First-principles data

At the LDA level, hexagonal Na3P (P63/mmc) (on the lattice of Na3As) (remark: without LO-TO splitting) shows a highest zone-center phonon of 226 cm⁻¹.

At the GFN1-xTB (tight binding) level, Al4P2AsSb (No. 25) (+1.5% [001] uniaxial strain) (remark: without LO-TO splitting) shows a highest zone-center phonon of 406 cm⁻¹.

Experimentally, unstrained CaF2 (fluorite, Fm-3m) has a highest zone-centre phonon of 323 cm⁻¹ (single crystal, 300 K, Raman spectroscopy). At the GGA-PBEsol level, fluorite calcium fluoride (biaxially strained by +1.2% in the (001) plane) (remark: without LO-TO splitting) shows a highest zone-center phonon of 322 cm⁻¹.

In experiments on CuInSe2 (I-42d), the highest zone-centre phonon is 212 cm⁻¹ (unpolarised far-infrared reflectivity). According to r²SCAN, CuInSe2 (P-4m2) (remark: without LO-TO splitting) has a highest zone-center phonon of 208 cm⁻¹.

According to SevenNet-0 (machine-learned potential), a 2D form of ZrNCl (zirconium nitride chloride) (in-plane uniaxial ε = +1.5%, ⊥ shortest lattice translation, other dimensions kept constant) (remark: without LO-TO splitting) has a highest zone-center phonon of 537 cm⁻¹.

According to r²SCAN+D3(BJ)-ATM, In5AlSb4As2 (No. 8) (remark: without LO-TO splitting) has a highest zone-center phonon of 307 cm⁻¹.

According to GFN1-xTB (tight binding), SiGe5 (P21) (remark: without LO-TO splitting) has a highest zone-center phonon of 304 cm⁻¹.

At the PET-MAD-S 1.6 (machine-learned potential) level, YSc2Al2N5 (No. 166) (remark: without LO-TO splitting) shows a highest zone-center phonon of 737 cm⁻¹.

At the GGA-PBEsol level, ScAlN2 (C2/m) (+3% biaxial strain in the (001) plane) (remark: without LO-TO splitting) shows a highest zone-center phonon of 706 cm⁻¹.

According to PET-OMat-S (machine-learned potential), SmLa (No. 166) (remark: without LO-TO splitting) has a highest zone-center phonon of 79 cm⁻¹.

At the PET-MAD-S 1.6 (machine-learned potential) level, GaInPSb (No. 160) (+0.8% [0001] uniaxial strain) (remark: without LO-TO splitting) shows a highest zone-center phonon of 326 cm⁻¹.

According to SevenNet-l3i5 (machine-learned potential), Cs2Nb2I3Br3 (No. 38) (biaxially strained by +1% in the (001) plane) (remark: without LO-TO splitting) has a highest zone-center phonon of 266 cm⁻¹.